Simulation summary

rhombohedral Ge2C3 in R-3m, No. 166 was studied in rVV10, where its density of states within about 0.2 eV of the Fermi level equals 0.165 states/eV per atom.
cubic Cu in Fm-3m, No. 225 was studied in GGA-PBE, where its volume equals 11.9 Å³/atom. Experiment gives it a volume of 11.81 Å³/atom (diffraction).